HSE06 predicts that HgZn₄Se₂Te₃ [R3m] has a calculated band gap of 0.6 eV. WC gives Ba2CaPbTe4 [P2/m] a calculated band gap of 1.8 eV. r2SCAN predicts that MnP-type NiSi ([010] axis strained by +2.25%, remaining dimensions unchanged) has a calculated band gap of 0.0 eV. Experiment gives unstrained NiSi (Pnma) a band gap of 0 eV (metallic, no gap). HSEsol gives Ga₃B₂As₅ [Imm2] a calculated band gap of 1.2 eV. PBEsol predicts that C11b Ti₂Pd (ε_biax = -0.75% in the (110) plane) has a calculated band gap of 0.0 eV. LDA gives LiCa2La3Co3Cu3 [C2] a calculated band gap of 0.0 eV. mBEEF gives MoAs [Cmcm] a calculated band gap of 0.0 eV. DSH gives CsKS [R3̄m] a calculated band gap of 4.4 eV. MS-PBEl gives rock-salt ZrC [Fm-3m] a calculated band gap of 0.0 eV. LDA predicts that Ta2W2Mo [I4mm] has a calculated band gap of 0.0 eV. B3LYP gives Cu2CdSiS3Se [Cm] a calculated band gap of 2.4 eV. HSE06 predicts that stannite-type Cu₂HgSnSe₄ has a calculated band gap of 0.3 eV. When it is measured, the band gap is 0.17 eV (stannite, 300 K, direct). vdW-DF-C09 gives NaLiCdO2 [C2/m] a calculated band gap of 1.1 eV. LDA gives Cs₂RbRhCl₆ [Fm3̄m] (sheared by +4.5% between the [110] and [001] axes) a calculated band gap of 1.8 eV. r2SCAN0 predicts that InAl₃P₂Sb₂ [Amm2] has a calculated band gap of 1.7 eV. HSE06 predicts that CaAl2Ga4 [I4/mmm] (on the lattice of CaMg2Ga4) has a calculated band gap of 0.0 eV. r2SCAN+D3(BJ) predicts that Sc₃InO₆ [R3̄] has a calculated band gap of 4.7 eV. r2SCAN gives HgMg₃S₃Se [R3m] a calculated band gap of 1.5 eV. HSE12+SOC gives LuTaS₄ [C2/c] (uniaxial strain ε = +1.5% along [001]) a calculated band gap of 1.5 eV. HISS gives LiAgGa₂S₄ [I4̄2m] (ε_biax = +1.2% in the (001) plane) a calculated band gap of 3.1 eV. GW (G₀W₀@HSE06) gives Ga₂AlN₃ [P3m1] (10 GPa) a calculated band gap of 4.6 eV. In the lab, Ga2AlN3 (alloy, P63mc) shows a band gap of 4.09 eV (film, photoluminescence peak). HSE06 predicts that MnAl [Pm3̄m] (ε_biax = -0.8% in the (110) plane) has a calculated band gap of 0.0 eV. HSE06 predicts that CsKCd2As2 [P4mm] (on the lattice of RbKCd2As2) has a calculated band gap of 1.0 eV. r2SCAN+D3(BJ)-ATM gives Ba₂Cu₂STeSe [Cm] (ε_biax = +1% in the (001) plane) a calculated band gap of 1.2 eV. HSE06 gives MnS₂ [R3̄m] a calculated band gap of 0.3 eV. Experiment gives MnS2 (Pa-3) a band gap of 2.0 eV (approximate value quoted from Zhou et al.). LDA gives Rb₃Ag₂AuCl₆ [C2/m] a calculated band gap of 3.3 eV. DD-RSH-CAM gives YInSc2Al2N6 [Cm] (+3% shear strain between [001] and [010]) a calculated band gap of 2.5 eV. r2SCAN gives zinc-blende Si₀.₅Ge₀.₅ a calculated band gap of 0.8 eV. Experimentally, Si0.5Ge0.5 (alloy, amorphous) has an optical gap of 1.43 eV (film, hydrogenated a-Si,Ge:H, about 50 at.% Ge, magnetron sputtered, Tauc plot). HSE06 predicts that HfZr₂SiO₈ [I4̄2m] has a calculated band gap of 5.8 eV. M05-2X gives RbNaAg₂Se₂ [P3̄m1] (using the KNaAg₂Se₂ cell parameters) a calculated band gap of 3.6 eV. WC predicts that zinc-blende CdS (sheared by +1.5% between the [110] and [001] axes) has a calculated band gap of 0.9 eV. Experimentally, unstrained CdS (sphalerite, F-43m) has a band gap of 2.42 eV (298 K). r2SCAN gives BaVBiO₆ [P312] a calculated band gap of 1.3 eV.